Benchmark for C4H12F10N2Th2 (P21/c)

### Volume
| source | value | notes |
|---|---|---|
| r2SCAN+rVV10 | 9.16 Å³/atom | calculated |
| expt. | 9.34 Å³/atom | 150 K, diffraction |